DFT results

compound, space group, theory, remark, volume [Å³ per atom], experimental value
Ta4Se3S5, Cm, HSE06+D3(BJ), -, 19.1, -
In4Al2P3As3, R3, DFT (r2SCAN), -, 25.1, -
W5Al, C2/m, DFT (r2SCAN), -, 15.7, -
Y2Pd2Pt4Si, C2/m, DFT (r2SCAN), -, 17.6, -
Zn2ZrTiSn2O10, Cm, rigid-ion Morse (force field), -, 12.8, -
Ti3Rh3Pt3Cu2Pd, P-1, DFT (PBEsol), -, 13.8, -
Ba3Sr2SnS6, C2, PET-MAD-S 1.6 (machine-learned potential), -, 30.0, -
Hf4ZrTiN4O6, Cm, MACE-MPA-0+D3(BJ) (machine-learned potential), -, 13.7, -
Hf4Ti2SiGe3, Amm2, DFT (r2SCAN), -, 17.7, -
CaSnSeO6, P312, MACE-MPA-0 (machine-learned potential), -, 13.2, -
Sc6O5, C2/m, DFT (PBEsol), -, 11.8, -
Ga4AlAs3Sb2, Cm, DFT (r2SCAN), -, 25.2, -
TiAs, P213, DFT (r2SCAN), -, 16.0, -
Sr2MgP2, Cmc2_1, DFT (r2SCAN), -, 26.9, -
HfZrV2S8, C2/m, rVV10, -, 20.3, -
ZnIn2Se2S2, Cmm2, DFT-LDA, -, 23.9, -
Ba2ZnSb2, Cmc2_1, PET-OMat-S (machine-learned potential), -, 37.4, "Ba2ZnSb2 (Ibam): volume 35.37 Å³/atom (200 K, diffraction)"
Ti4Ni7AgAl4, P-43m, DFT (r2SCAN), -, 13.0, -
In3Ga5Al2As2Sb8, Pm, N12, -, 29.2, -
Au3In4Sn2, I-4m2, DFT (r2SCAN), -, 24.2, -
Pb4MgSe3S2, P1, DFT (r2SCAN), -, 27.0, -
Ga4AsP2Bi, P-42m, DFT-LDA, -, 23.1, -
La2Ni2Pd4B, I4/mmm, DFT (r2SCAN), -, 16.5, -
BaRuP, P4/nmm, MACE-MPA-0 (machine-learned potential), -, 27.0, -
LiCdInSe3, P1, DFT-LDA, -, 25.7, -
CdZnTe2, Cm, Stillinger-Weber (force field), -, 31.0, -
CoNi2RuCu3, Imm2, PET-OMat-S (machine-learned potential), -, 11.8, -
thallium(I) telluride (Tl2Te), P-3m1, DFT (r2SCAN), -, 36.4, "Tl2Te (C2/c): volume 32.68 Å³/atom (293 K, diffraction)"
Ni4Al, Imma, EAM (force field), -, 10.9, -
Ni12AlAgCu2, P-1, SevenNet-l3i5 (machine-learned potential), -, 11.5, -
PtFeO2, R-3m, DFT (PBEsol), doubtful, 10.1, -
Mn2Ge, Fmmm, DFT (r2SCAN), -, 15.3, -